Simulation summary

[HSE06] Rb4GaI5 (100) in I4, no. 79, d_slab = 5.6 Å: calculated min. direct gap = 3.613 eV
[HSE06] GaAl2N3, (010) slab, slab thickness ca. 14 Å, Miller indices {110} in the underlying cubic lattice, Sc substitution at the outermost Al positions: calculated min. direct gap = 3.226 eV
[GGA-PBEsol] PdAsO4 (110) in I4_1md, no. 109, d_slab = 9.2 Å (remark: doubtful: the gap is so narrow that the bands may be crossed or inverted): calculated min. direct gap = 0.163 eV
[HSE06] B3NPAs in Cm, (010) surface, 4.4 Å film: calculated min. direct gap = 0.974 eV
[LDA (VWN)+SOC] Sb2STe2 in R-3m, sheet, 1 layer: calculated min. direct gap = 0.729 eV
[HISS] ordered In0.25Al0.75P0.25As0.75 (11-20) in R3m, no. 160, d_slab = 10.1 Å: calculated min. direct gap = 2.132 eV
[HISS] In5NP2As2 (010) in Cm, no. 8, d_slab = 6.1 Å: calculated min. direct gap = 1.786 eV
[HSE06] Ge2SnF8 in C2/m, no. 12, 2D form, 2L: calculated min. direct gap = 4.823 eV, orientationally averaged effective hole mass (harmonic average) = 2.498 m0
[HISS+SOC] NaSrBi, (10-10) slab, thickness ≈ 7 Å, indices referred to the ordered cell: calculated min. direct gap = 0.339 eV
[HSE06] KTaO3 (10-11) in R-3, no. 148, d_slab = 13.6 Å: calculated min. direct gap = 5.805 eV [experimental value: bulk KTaO3 (Pm-3m): smallest direct gap = 4.35 eV (single crystal, spectroscopic ellipsometry)]
[HSE06] Zn2GaPN4 (100) in I-4, no. 82, d_slab = 6.7 Å (remark: doubtful: the cell's symmetry or starting geometry may have kept it from a lower structure): calculated min. direct gap = 1.396 eV
[HSEsol] CsBi2F7, (100) slab, thickness ≈ 7 Å, indices referred to the ordered cell: calculated min. direct gap = 4.971 eV
[r²SCAN] RbAu2PSe4 (001) in I222, no. 23, d_slab = 13.1 Å: calculated min. direct gap = 1.824 eV
[SOGGA] Sr2Sn in Pnma, (001) surface, 15.0 Å film: calculated min. direct gap = 0.156 eV
[HSE06] CaCuBi in F-43m, (110) surface, 4.7 Å film: calculated min. direct gap = 0.269 eV
[HSEsol] Li2Ba2ThS5 (010) in C2/m, no. 12, d_slab = 8.4 Å: calculated min. direct gap = 3.098 eV
[HSEsol] ilmenite-type ZnGeO3 in R-3, (10-11) surface, 4.1 Å film: calculated min. direct gap = 4.035 eV
[HSE06] CsAlSe2 (001) in C2/c, no. 15, d_slab = 22.2 Å: calculated min. direct gap = 3.549 eV
[HSE06] La2WN4 (010) in Fddd, no. 70, d_slab = 13.3 Å: calculated min. direct gap = 2.200 eV
[HISS] ordered PbSnSe0.5Te1.5 (010) in C2/m, no. 12, d_slab = 11.1 Å: calculated min. direct gap = 0.448 eV
[HSE06] KLiS (11-20) in P6_3/mmc, no. 194, d_slab = 10.4 Å: calculated min. direct gap = 3.288 eV
[r²SCAN] CsTlF2 (001) in C2/m, no. 12, d_slab = 5.4 Å: calculated min. direct gap = 4.606 eV
[BEEF-vdW] ThCuPO in P4/nmm, (100) surface, 3.9 Å film (remark: doubtful: the gap is so narrow that the bands may be crossed or inverted): calculated min. direct gap = 0.062 eV
[HSEsol] Ca2SnSe4 in Pbam, (010) surface, 11.7 Å film: calculated min. direct gap = 1.461 eV